Simulation summary

SrAg3Ga (I4mm) by DFT-PBEsol (remark: without LO-TO splitting) => highest Γ-point phonon frequency 189 cm⁻¹
LiAcPH (P4/nmm) by DFT-PBEsol (remark: without LO-TO splitting) => highest Γ-point phonon frequency 962 cm⁻¹
La3YS8 (#1) by DFT (r2SCAN) (remark: without LO-TO splitting) => highest Γ-point phonon frequency 500 cm⁻¹
Sr2Pd (#139) by SevenNet-l3i5 (machine-learned potential) (remark: without LO-TO splitting) => highest Γ-point phonon frequency 143 cm⁻¹
D022 TaNi3 (#139), -3.6% biaxial strain in the (001) plane by PET-OMat-S (machine-learned potential) (remark: without LO-TO splitting) => highest Γ-point phonon frequency 277 cm⁻¹
YSc2GaN4 (Cmmm), -2.4% biaxial strain in the (001) plane by DFT-PBEsol (remark: without LO-TO splitting) => highest Γ-point phonon frequency 632 cm⁻¹
Ca3WO6 (#12), +3% uniaxial strain along [100] by DFT-PBEsol (remark: without LO-TO splitting) => highest Γ-point phonon frequency 800 cm⁻¹; vs observed: unstrained Ca3WO6 (P21/c): highest zone-centre phonon 810 cm⁻¹ (polycrystal, Raman)
KAgCdS2 (P2/c) by DFT (r2SCAN) (remark: without LO-TO splitting) => highest Γ-point phonon frequency 338 cm⁻¹